When LiYSi in P63/mmc is calculated with r2SCAN, the shear modulus is 58 GPa and the modulus of elasticity in tension is 136 GPa. We ran r2SCAN+rVV10 on orthorhombic Be₂PtMn₂ in Cmmm and found that its ρ_calc is 9.10 g/cm3, its atomization energy per atom is 4.49 eV atom⁻¹ and its DOS at the Fermi level is 0.418 per eV per atom. When triclinic SiS₂OF₆ in P1 is calculated with r2SCAN+D4, the electron effective mass is 4.66 mₑ. We ran r2SCAN on spinel SnInCuS₄ in Imma and found that its formation energy per atom is -0.60 eV atom⁻¹. We ran r2SCAN+rVV10 on CuHg2AsSe4 in Cm and found that its E_exf is 24.6 meV/Å^2. When tetragonal SnNi₂Np₂ in P4/mbm is calculated with r2SCAN, the bulk modulus B is 91 GPa. We ran r2SCAN on BiF3 in P63/m and found that its formation energy per atom is -2.59 eV atom⁻¹. Measurements on BiF3 (phase not stated) find a formation enthalpy of -887 kJ/mol (298 K). When hexagonal ThSrF₆ in P-6 is calculated with PBE0, the formation energy per atom is -4.27 eV atom⁻¹. We ran r2SCAN+D4 on GeP in P3m1 and found that its mean atomic volume is 22.1 Å³ per atom. In experiments on GeP (C2/m), the volume is 20.75 Å³/atom (90 K, diffraction). When tetragonal Al₂Sr in I4₁/amd is calculated with r2SCAN, the ρ_calc is 2.85 g/cm3, the formation energy with respect to competing phases is 51 meV/atom, the atomization energy per atom is 3.24 eV atom⁻¹ and the DOS at the Fermi level is 0.66 per eV per atom. Experimentally, Al2Sr (orthorhombic, Imma) has a density of 3.12 g/cm³. We ran r2SCAN+rVV10 on monoclinic B₉O₁₃Cl in C2 and found that its calculated smallest direct band-gap energy Eg,dir is 6.03 eV. When Sc5Mg3Ru2Cd2 in F-43m (no spin) is calculated with r2SCAN, the mean atomic volume is 21.3 Å³ per atom. We ran r2SCAN+rVV10 on LaZnPO in P4/nmm and found that its mean atomic volume is 17.9 Å³ per atom. When tetragonal MnRbSe₂ in I-4m2 is calculated with r2SCAN, the ρ_calc is 4.36 g/cm3, the formation energy with respect to competing phases is 132 meV/atom, the atomization energy per atom is 3.23 eV atom⁻¹ and the DOS at the Fermi level is 0.43 per eV per atom. We ran r2SCAN on orthorhombic copper hydroxide fluoride (Cu(OH)F) in Pna2₁ and found that its maximal altermagnetic spin-splitting energy is 0.12 eV, its mean altermagnetic spin-splitting energy ⟨ΔE⟩ is 0.014 eV and its stabilization energy of the best altermagnetic state over the best non-altermagnetic state is 1.4 meV per magnetic atom. When tetragonal trimanganese diphosphide (Mn₃P₂) in P4₂/nmc is calculated with r2SCAN, the ρ_calc is 4.12 g/cm3 and the atomization energy per atom is 3.82 eV atom⁻¹. Experiment gives Mn3P2 (phase not stated) a density of 5.12 g/cm³ (291 K). We ran TASK on Rb3Sb7 in P63mc and found that its calculated band gap Eg is 1.93 eV. When rhombohedral manganese(I) bromide (MnBr) in R-3m (transition: Néel) is calculated with PBE force theorem, Monte Carlo, the Néel temperature T_N from force-theorem exchange parameters is 432 K. We ran r2SCAN on orthorhombic Cs₃IO₅ in Cmcm and found that its ρ_calc is 5.05 g/cm3, its formation energy with respect to competing phases is -59 meV/atom and its atomization energy per atom is 3.19 eV atom⁻¹. We ran r2SCAN on monoclinic BaH₃N in C2/m and found that its ρ_calc is 3.33 g/cm3, its formation energy with respect to competing phases is 34 meV/atom and its atomization energy per atom is 3.36 eV atom⁻¹. We ran HSE06 on monoclinic NbBaKO₄ in C2/m and found that its calculated band gap Eg is 5.87 eV. We ran r2SCAN on rhombohedral ThNaCsF₆ in R-3 and found that its net magnetization is 0.00 μ_B/atom. When cubic PtOsTi₆ in Pm-3 is calculated with PBE, the calculated band gap Eg is 0.00 eV. We ran r2SCAN+rVV10 on NaAlTe2 in I4/mcm and found that its ρ_calc is 4.42 g/cm3 and its atomization energy per atom is 3.28 eV atom⁻¹. When tetragonal SnMnO₄ in I4₁md is calculated with r2SCAN, the net magnetization is 0.00 μ_B/atom. We ran r2SCAN+U on orthorhombic NiMn₂B₂O₆ in Pnn2 and found that its maximum magnetic moment on an individual atom is 4.23 μB, its magnetization is 0.21 T and its energy advantage of parallel spin alignment over the best alternative arrangement is -18 meV per magnetic atom. When rhombohedral ULiSbO₆ in R3 is calculated with r2SCAN, the shear modulus is 68 GPa and the modulus of elasticity in tension is 164 GPa. We ran r2SCAN+D3 on rock-salt EuS in Fm-3m and found that its formation energy per atom is -2.50 eV atom⁻¹. When it is measured, the formation enthalpy is -106.7 kcal/mol (298 K). We ran r2SCAN on ThCoIrSi2 in P4/nmm and found that its bulk modulus B is 177 GPa. We ran a learned potential, on a structure that the potential relaxed and DFT didn't on BeCO3 in P21/c and found that its V_MLIP (MLIP-relaxed geometry, not DFT-relaxed) is 10.20 Å³ per atom, its energy of formation ΔEf from a machine-learned interatomic potential at the geometry optimized with that potential rather than DFT is -2.080 eV atom⁻¹ and its machine-learned force field energy above the hull of competing phases (MLFF-optimised geometry, not optimised by DFT) is 97 meV/atom. Measurements on BeCO3 (phase not stated) find a formation enthalpy of -245 kcal/mol, or -2.12 eV/atom (298.15 K). When trigonal Zn₂EuAs₂ in P-3m1 is calculated with r2SCAN, the ρ_calc is 6.64 g/cm3, the formation energy with respect to competing phases is -81 meV/atom, the atomization energy per atom is 3.00 eV atom⁻¹ and the DOS at the Fermi level is 0.09 per eV per atom. When monoclinic AlTlS₂ in C2/c is calculated with r2SCAN, the formation energy per atom is -1.03 eV atom⁻¹.